{"compound": "NiSnO₃", "space_group": "R3c, rhombohedral", "method": "HSE", "heat of formation [eV atom⁻¹]": -1.6}
{"compound": "NaTa₉Bi₂", "space_group": "P4/mmm, tetragonal", "method": "r²SCAN", "remark": "with spin-orbit coupling", "signed distance to the hull of all other phases (positive above) [meV/atom]": 51}
{"compound": "LiV₆Cu₇", "space_group": "C2/m, monoclinic", "method": "r²SCAN", "maximum on-site magnetic moment [μB]": 1.41, "net magnetization [T]": 0.00, "magnitude of the spin polarization at the Fermi level [%]": 0.00, "min(E_non-FM) − EFM [meV per magnetic atom]": -54}
{"compound": "Ge₅Nb₁₂SiTe₂₄", "space_group": "P1̄, triclinic", "method": "r2SCAN+rVV10", "mean atomic volume [Å³/atom]": 26}
{"compound": "TlYSe₂", "space_group": "P6₃/mmc, hexagonal", "method": "HSE06+D3", "calculated direct band gap [eV]": 2.85, "calculated band gap in the presence of spin-orbit coupling [eV]": 1.44, "ρ [g/cc]": 6.81, "signed distance to the hull of all other phases (positive above) [meV/atom]": -41, "lab value": "TlYSe2 (monoclinic): density = 6.34 g/cm³ (X-ray)"}
{"compound": "Zn3N2", "space_group": "R-3m", "method": "r²SCAN", "heat of formation [eV atom⁻¹]": 0.0, "lab value": "Zn3N2 (Ia-3): formation enthalpy = -22.18 kJ/mol (298 K)"}
{"compound": "PtCu₂Au₅(001) slab", "space_group": "P4/mmm, tetragonal", "method": "r²SCAN", "surface energy [J m⁻²]": 1.2}
{"compound": "Ba6Mg2Sb2Te5", "space_group": "R-3m", "system": "(10-17) surface", "method": "r2SCAN+rVV10", "surface energy [J m⁻²]": 0.6}
{"compound": "MgAl₆GeN₈", "space_group": "P2₁, monoclinic", "method": "HSEsol", "heat of formation [eV atom⁻¹]": -1.4}
{"compound": "CaZr₂O₅", "space_group": "Cmcm, orthorhombic", "method": "r²SCAN", "heat of formation [eV atom⁻¹]": -3.6}
{"compound": "CaAl₂O₄", "space_group": "P2₁/m, monoclinic", "method": "PBE0", "mean atomic volume [Å³/atom]": 10, "lab value": "CaAl2O4 (P21/c): volume = 12.73 Å³/atom (diffraction)"}
{"compound": "Cs₈TaNbAs₂S₆", "space_group": "P1, triclinic", "method": "HSE06+D3", "calculated bandgap energy [eV]": 2.6}
{"compound": "Rh2Ir2Si3As", "space_group": "Pc", "system": "(100) surface", "method": "r²SCAN", "r2SCAN molecular adsorption energy of H₂O [eV]": -0.70}
{"compound": "NaHoO₂", "space_group": "R3̄m, rhombohedral", "method": "r²SCAN", "remark": "4f levels left out", "calculated bandgap energy [eV]": 5.0}
{"compound": "ScZr₁₁N₁₆", "space_group": "P4̄, tetragonal", "method": "r²SCAN", "shear elastic modulus [GPa]": 106, "E [GPa]": 274}
{"compound": "CsScS₂", "space_group": "I4̄2d, tetragonal", "method": "r²SCAN", "heat of formation [eV atom⁻¹]": -1.9}
{"compound": "La12CoNi9Ir2Al12", "space_group": "Pm", "system": "(10-1) surface", "method": "r²SCAN", "remark": "on the La3CoNi2 side of (10−1), next to Co and La", "final-state energy for CH₄ dissociation onto adjacent sites (r2SCAN) [eV]": -0.87}
{"compound": "Zn₂SiS₄", "space_group": "C2, monoclinic", "method": "HSE", "calculated direct band gap [eV]": 3.46}
{"compound": "Mo₁₅As₁₁(101) slab", "space_group": "Cm, monoclinic", "method": "r²SCAN", "surface energy [J m⁻²]": 1.0}
{"compound": "sulvanite-type Cu₃TaSe₄", "method": "DD-r2SCANH with spin-orbit coupling", "lowest direct band-to-band transition energy minus band gap in DD-r2SCANH [eV]": 0.54}
{"compound": "MgCdBe2Te4", "space_group": "Pc", "method": "r²SCAN", "heat of formation [eV atom⁻¹]": -0.6}
{"compound": "NiTi₃O₈(100) slab", "space_group": "Cmmm, orthorhombic", "system": "on: anion, u: Ni 0.5", "method": "r2SCAN+U with 0.5 eV on Ni", "adsorption energy of atomic hydrogen on a surface anion [eV]": -2.67}
{"compound": "CoIr", "space_group": "P-3m1", "method": "r²SCAN", "mean atomic volume [Å³/atom]": 13}
{"compound": "V₂TeO₇", "space_group": "P2₁2₁2₁, orthorhombic", "method": "r²SCAN", "shear elastic modulus [GPa]": 13, "E [GPa]": 30}